ScSbTe3, sheet | r²SCAN+rVV10 (remark: doubtful) | E_vac − E_VBM 4.67 eV
SnZnTe2 (tin zinc telluride), two-dimensional crystal, bilayer, 0° twist, Te at the hollow site | r²SCAN+D3(BJ) | calculated Eg 0.31 eV
ordered Li3OBr0.5Cl0.5 (No. 123), 1/1 SL | LDA (remark: doubtful) | mh* (harmonic average over directions) 1.060 m₀
ordered In0.25Ga0.25Al0.5P (No. 6), 3/3 SL | GGA-PBEsol | V/N 21.5 Å³ per atom
Cd3STe2 (No. 44) | GGA-PBEsol | conduction-band effective mass 0.06 m₀
chalcopyrite zinc germanium arsenide | r²SCAN | density 5.304 g/cm^3 | average distance from each atom to its closest neighbor 2.444 Å | lattice parameter a 5.673 Å | cell parameter along the c axis 11.20 Å | average distance from As to its 4 nearest neighbors 2.446 Å [expt.: density = 5.26 g/cm³ (298 K, pycnometry), a = 5.672, c = 11.153 Å (chalcopyrite, 298 K)]
bismuth oxysulfide (No. 139) | MACE-MPA-0 (machine-learned potential) | V/N 17.9 Å³ per atom
MgCdHg2Te4 (Pc), 2 + 2 superlattice | SevenNet-0+D3(BJ) (machine-learned potential) | bulk modulus B 39 GPa
ordered Hf0.5Zr0.5S2 (No. 164), 2/2 SL | PET-OMat-S+D3(BJ) (machine-learned potential) | V/N 21.7 Å³ per atom
HCdOCl (P63mc) | SevenNet-0 (machine-learned potential) | E_f -1.16 eV per atom [expt.: formation enthalpy = -498 kJ/mol (powder, 298 K, observed value from the National Bureau of Standards thermochemical tables)]
ordered ZnS0.5Se0.25Te0.25 (No. 6) | PET-MAD-S 1.6 (machine-learned potential) | bulk modulus B 63 GPa
SbBiSeTe2, two-dimensional crystal, bilayer, 180° twist, Te on top of Te | HSE (remark: doubtful) | E_vac − E_VBM 5.15 eV
ordered Sn0.25Ge0.75S0.5Se0.5 (No. 6) | rev-vdW-DF2 | E_f -0.37 eV per atom
PtPdGeSi (No. 6) | r²SCAN | density of electronic states g(E) within roughly 0.4 eV on either side of the Fermi level 0.250 states/eV per atom
GeSb2S4, two-dimensional crystal, 180°-twisted bilayer, S-on-Sb stacking | rev-vdW-DF2 | lattice parameter a 3.849 Å | average distance from each atom to its closest neighbor 2.657 Å | thickness t measured between outermost atomic centres 22.81 Å | centre-to-centre interlayer spacing 12.78 Å
Co-Ni-Ag-Cu compound CoNiAg2Cu4 (No. 123), 1/1 SL | SevenNet-0 (machine-learned potential) (remark: not the ground state) | E_f 0.21 eV per atom